Simulation summary

- Ca$_{3}$InAsO$_{3}$ (P6$_{3}$/mmc, No. 194): DD-RSH-CAM calculated E$_{g}$ (direct) 0.979 eV
- rhombohedral Na2InAsI6 (R3): r2SCAN+D3(BJ) calculated E$_{g}$ (direct) 0.875 eV
- SrCaAsI (R3m, No. 160): HSE06 calculated E$_{g}$ (direct) 2.524 eV, hole conductivity effective mass (directional harmonic mean) 0.622 m_0
- Sc2Al3N5 (Imm2): LDA calculated E$_{g}$ (direct) 2.617 eV
- ScAl5N6 (P3m1), -3% biaxial strain in the (0001) plane: HSE06 calculated E$_{g}$ (direct) 4.118 eV
- BaSrCaWO$_{6}$ (F$\bar{4}$3m, No. 216): LDA calculated E$_{g}$ (direct) 2.909 eV
- MgGa$_{2}$SiN$_{4}$ (I$\bar{4}$2m, No. 121), under biaxial strain of -3% in the (001) plane: GW (G₀W₀@r2SCAN) calculated E$_{g}$ (direct) 4.902 eV
- HfZr$_{2}$TiO$_{8}$ (P$\bar{4}$2m, No. 111), under biaxial strain of -1% in the (100) plane: HSE06 calculated E$_{g}$ (direct) 5.155 eV
- ZnPb$_{3}$S$_{4}$ (C2/m, No. 12): DD-r2SCANH calculated E$_{g}$ (direct) 1.602 eV
- zinc-blende CdTe (F-43m), +1% uniaxial strain along [111]: rMS-RPBEl calculated E$_{g}$ (direct) 0.818 eV; vs measured: unstrained CdTe (zincblende, F-43m): band gap = 1.56 eV (300 K)
- YAlWO6 (P312): LDA calculated E$_{g}$ (direct) 3.201 eV
- La$_{2}$SeF$_{2}$Cl$_{2}$ (R$\bar{3}$m, No. 166), +2.4% [1$\bar{1}$00] uniaxial strain, lateral dimensions fixed: DD-r2SCANH+SOC calculated E$_{g}$ (direct) 4.617 eV
- Cd$_{2}$Zn$_{3}$S$_{2}$Te$_{3}$ (R3m, No. 160), at p = 1 GPa: HSE06 calculated E$_{g}$ (direct) 0.956 eV
- zinc-blende InSb (F-43m), at 2 GPa: HSE06 calculated E$_{g}$ (direct) 0.574 eV; vs measured: InSb (cubic, F-43m) at ambient pressure: band gap = 0.18 eV (300 K)
- MgSn$_{2}$O$_{5}$ (Cmcm, No. 63): AM05 calculated E$_{g}$ (direct) 1.994 eV
- MgHgSe2 (P-4m2): r²SCAN calculated E$_{g}$ (direct) 1.021 eV
- Be$_{4}$SO$_{3}$ (Amm2, No. 38), under biaxial strain of -1% in the (001) plane: HSE06 calculated E$_{g}$ (direct) 4.127 eV
- B$_{2}$NP (P$\bar{4}$m2, No. 115), under biaxial strain of +2.4% in the (001) plane: GW (G₀W₀@PBE) calculated E$_{g}$ (direct) 1.305 eV
- LiAgGa$_{2}$Te$_{4}$ (I$\bar{4}$, No. 82), under uniaxial strain of +3.6% in the [110] direction: Hartree-Fock calculated E$_{g}$ (direct) 7.357 eV
- KCdBiCl$_{6}$ (P312, No. 149): DD-r2SCANH calculated E$_{g}$ (direct) 6.478 eV
- Sr3CaSe8 (P2), +2.4% uniaxial strain along [001], other dimensions held: HSE06 calculated E$_{g}$ (direct) 1.469 eV, strain energy 2.839 meV atom⁻¹, axial stress under uniaxial loading (tensile positive) 1.291 GPa
- CaBiS$_{2}$Br (C2/m, No. 12), under biaxial strain of +1% in the (010) plane: HSE06 calculated E$_{g}$ (direct) 2.939 eV
- Li3VO4 (I-42m): r2SCANh calculated E$_{g}$ (direct) 5.457 eV; vs measured: Li3VO4 (Pmn21): optical gap = 3.87 eV (single crystal, UV-visible transmission edge)
- Mg4SnSe2Te3 (R3m): HSE06 calculated E$_{g}$ (direct) 1.534 eV